Calculated properties

Y-Pd-Ag compound Y3Pd2Ag [P4/mmm]
functional: r²SCAN
g(EF): 0.62 per eV per atom

Ti3Sb [Pm-3n]
functional: r²SCAN
mean net atomic charge of Ti from Bader analysis: 0.60 e
mean net atomic charge of Sb from Bader analysis: -1.80 e

francium manganese oxide (FrMn4O8) [C2/m]
functional: HSE06
calculated bandgap energy: 1.38 eV

rubidium copper bromide (Rb3CuBr5) [Ibam]
functional: r2SCAN+rVV10
nearest-neighbour Cu–Br distance: 2.37 Å
nearest-neighbour Rb–Br distance: 3.32 Å

In2S3 [R-3c]
functional: r²SCAN
shear modulus: 27.6 GPa
tensile modulus: 74.5 GPa
Poisson's ratio: 0.35
volumetric mass density: 4.85 g/cm3
modulus of hydrostatic compression: 82.6 GPa
universal anisotropic index: 0.23
expt.: In2S3 (I41/amd): density = 4.63 g/cm³, bulk modulus = 63 GPa (powder, high-pressure X-ray diffraction)

sodium plutonium hafnium sulfide (Na4Pu3HfS8) [R-3m]
functional: r²SCAN
Fermi-level DOS including spin-orbit effects: 0.75 per eV per atom

Nd-Zn compound NdZn3 [Pnma]
functional: r²SCAN
distance between nearest zinc atoms: 2.54 Å
nearest-neighbour Nd–Zn distance: 3.05 Å

Hf-Mn-Zn compound Hf2MnZn6 [P-3m1]
functional: r²SCAN
d ln M/d ln V: 0.72
modulus of hydrostatic compression: 111 GPa